Simulation summary

Compound, Space group, Theory, Remark, K0 [GPa], experiment
cadmium vanadium oxide CdVO3, "P-1, no. 2", rev-vdW-DF2, -, 35, -
intermetallic Ni4In2Sn5Bi, "P-42m, no. 111", PET-OMat-S (machine-learned potential), -, 74, -
ordered Zr0.5Ti1.5B, "Cm, no. 8", SevenNet-l3i5 (machine-learned potential), -, 141, -
potassium manganese chloride KMnCl3, "P4/mbm, no. 127", GGA-PBEsol, not the ground state, 37, -
K3MoO3F3, "R3, no. 146", MACE-MPA-0 (machine-learned potential), -, 24, -
Zn2Cd4S5Se, "P1, no. 1", HSE06 hybrid DFT, -, 62, -
calcium iridium gallium oxide Ca2IrGaO6, "C2/m, no. 12", MACE-MPA-0 (machine-learned potential), -, 148, -
intermetallic Pt2Ag7, "P-62m, no. 189", EAM (force field), -, 122, -
mercury lead telluride HgPb3Te4, "Pm-3m, no. 221", GGA-PBEsol, -, 46, -
nickel bismuth oxide NiBiO4, "I4_1md, no. 109", CHGNet 0.3.0 (machine-learned potential), -, 91, -
yttrium carbide Y3C, "Immm, no. 71", r2SCAN meta-GGA, -, 58, -
copper aluminum gallium telluride Cu3Al2GaTe6, "P31m, no. 157", r2SCAN meta-GGA, -, 52, -
ordered LaP0.5As0.5, "P4/mmm, no. 123", GGA-PBEsol, -, 75, -
rhombohedral BiI3, R-3, PET-OMAD-S+D3(BJ) (machine-learned potential), -, 17, "bulk modulus 14 GPa (trigonal layered R-3, synchrotron XRD in diamond anvil cell)"
intermetallic CaPd12Sn3, "P4/mmm, no. 123", GGA-PBEsol, -, 158, -
Hf2SnS5Se, "Cm, no. 8", rVV10, -, 35, -